Crystal & Space group & Case & Method & Remark & Result & expt. \\
\hline
3R-AgInO2 & - & tellurium substituting for silver, 14.3% Te doping & HSE12s & doubtful: the run may have ended in a false, metastable or unconverged electronic or spin state & calculated largest energy gap near the Fermi level 0.570 eV; calculated energy gap between occupied and unoccupied states 0.000 eV & undoped AgInO2 (3-layer polytype, R-3m): band gap = 2.1 eV (powder, diffuse reflectance) \\
(1 1 0)-oriented Zr6C5 surface & No. 12 & d_slab = 4.7 Å & HSE06 & - & WF 2.72 eV & - \\
AuSi15C16 & No. 8 & - & LDA & doubtful: the moment doesn't fit the electron count, so bands are partly filled on this k-mesh & calculated largest energy gap near the Fermi level 1.606 eV; calculated energy gap between occupied and unoccupied states 0.000 eV & - \\
CaLa2Ni4Ga2 & No. 12 & - & PBEsol+DMFT & - & max. long-lived d moment (PM state) 0.056 Bohr magnetons; largest instantaneous d-electron local moment 1.004 Bohr magnetons; effective mass enhancement 1.187 & - \\
Ga4Al3As7 & No. 5 & neutral vacancy on the aluminum sublattice (site 1 of 2), relative to the pure elements, supercell of 28 atoms & PBEsol & - & ΔEf 3.65 eV & - \\
BaNi4O8 & R-3m & W substituting for Ni (site 1 of 2), 25% W & PBEsol+U & - & electronic DOS in a window of about ±0.4 eV centered on the Fermi energy 0.231 states/eV per atom; spin polarization near the Fermi level 99.91 %; net spin magnetisation per cell 4 Bohr magnetons; highest spin magnetic moment among all atomic sites 1.335 Bohr magnetons & - \\
MoNi2 & - & (001) film, around 11 angstroms thick, outermost nickel swapped out for silicon & LDA & - & electronic DOS in a window of about ±0.2 eV centered on the Fermi energy 0.673 states/eV per atom & - \\
Pd5O8 & F-43m & - & PBEsol & - & cell volume per atom 12.6 A^3/atom & - \\